LiBe2AlO4 [R-3m] was studied in HSE06 hybrid DFT, where its theoretical E_g (direct) equals 9.01 eV.

Within r²SCAN+U+rVV10, NiSc2SbO6 [R-3] is found to have a formation energy from the elements of -2.6 eV per atom.

Within r²SCAN+rVV10, HoGaBr6 [P21/c] (NM calculation) is found to have a volume per atom of 33 Å³/atom.

Mn3GaB [Pm-3m] was studied in r2SCAN meta-GGA, where its G-modulus equals 81 GPa and its elastic modulus equals 192 GPa.

Within r²SCAN+rVV10, Ag3Ga2P3 [Cmc21] is found to have a volumetric mass density of 6.27 g/cm³, a formation energy with respect to competing phases of 225 meV atom⁻¹ and a cohesive energy of the solid of 3.32 eV per atom.

Within r2SCAN meta-GGA, Nb3Cr2In [P-1] is found to have a volume per atom of 17 Å³/atom.

MgAu2S2 [I41/a] was studied in r²SCAN+rVV10, where its volumetric mass density equals 5.72 g/cm³, its formation energy with respect to competing phases equals 242 meV atom⁻¹ and its cohesive energy of the solid equals 3.59 eV per atom.

Within r2SCAN meta-GGA, the Ca5LaCo6N6(100) surface [P21/m] is found to have a surface energy σ of 1.4 J m⁻².

Within r2SCAN meta-GGA, Fe4Ge3 [P21/m] is found to have a volumetric mass density of 7.42 g/cm³, a formation energy with respect to competing phases of 61 meV atom⁻¹, a cohesive energy of the solid of 4.32 eV per atom and a DOS at the Fermi level of 0.44 per eV per atom.

YScVO4 [Pnma] was studied in r²SCAN+U, where its magnetic moment equals 0.0 μB per atom.

CuNi2PtO5 [Cmcm] was studied in r²SCAN+U, where its volume per atom equals 11 Å³/atom.

Measurements on LiCaAlF6 (P-31c) find a Young's modulus of 110 GPa (single crystal). LiCaAlF6 [P-31c] was studied in r²SCAN+rVV10, where its G-modulus equals 40 GPa and its elastic modulus equals 102 GPa.

NiZrN2 [I41/amd] was studied in r2SCAN meta-GGA, where its volume per atom equals 11 Å³/atom.

CdFe2Te4 [P21] was studied in r2SCAN meta-GGA, where its volumetric mass density equals 5.43 g/cm³, its formation energy with respect to competing phases equals 87 meV atom⁻¹ and its cohesive energy of the solid equals 2.93 eV per atom.

Within r²SCAN+U, InVO3 [Pbcm] is found to have a theoretical band gap of 1.0 eV.

Within r2SCAN meta-GGA, V2WB2C2 [P63/mmc] (no spin) is found to have a formation energy from the elements of -0.5 eV per atom.

Nb2V4InSn [Amm2] was studied in r2SCAN meta-GGA, where its volume per atom equals 17 Å³/atom.

Mg5SiP2 [C2/m] was studied in r²SCAN+rVV10, where its volumetric mass density equals 2.04 g/cm³, its formation energy with respect to competing phases equals 39 meV atom⁻¹ and its cohesive energy of the solid equals 3.17 eV per atom.

Within r2SCAN meta-GGA, pyrochlore Ca2Sb2O7 is found to have a magnetic moment of 0.0 μB per atom.

Cs7(CN)Br6 [R3] was studied in r2SCAN meta-GGA, where its volume per atom equals 38 Å³/atom.

Within r2SCAN meta-GGA, LaTa2NbN6 [C2/m] is found to have a volumetric mass density of 7.55 g/cm³, a formation energy with respect to competing phases of 70 meV atom⁻¹ and a cohesive energy of the solid of 6.78 eV per atom.

Within r²SCAN+rVV10, In2TeSe [Cm] is found to have a volume per atom of 33 Å³/atom.

Within r²SCAN+rVV10, Cu(OH)Br [P41212] is found to have a magnetic moment of 0.0 μB per atom.

Within r²SCAN+rVV10, ZnMn2SiS5 [Cmm2] is found to have a volume per atom of 21 Å³/atom.

Within r²SCAN+rVV10, Tl2TeO6 [P321] is found to have a G-modulus of 42 GPa and an elastic modulus of 114 GPa.

Within r²SCAN+U+rVV10, BiCoGaO6 [P321] is found to have a formation energy from the elements of -1.2 eV per atom.

Experimentally, WO2 (P21/c) has a volume of 11.09 Å³/atom (diffraction). Within r²SCAN+rVV10, WO2 [P21/m] is found to have a volume per atom of 12 Å³/atom.

VSb [Cmcm] was studied in r²SCAN+rVV10, where its volume per atom equals 21 Å³/atom.

Within r2SCAN meta-GGA, CrMn2Pd [Fm-3m] is found to have a theoretical band gap of 0.0 eV.

Within r2SCAN meta-GGA, InNbO3 [P21/c] (no spin) is found to have a formation energy from the elements of -2.3 eV per atom.

Within r²SCAN+DMFT at 600 K, La3Cr2N6 [I4/mmm] (double counting: following, bands: r2scan, kelvin: 600) is found to have a proportion of states on the magnetic ions at the poorer edge of the DMFT band gap, defined as 0 if the gap is absent or set by a broad band of 0.00 %.

Nb5B3 [I4/mcm] was studied in r2SCAN meta-GGA, where its magnetic moment equals 0.0 μB per atom.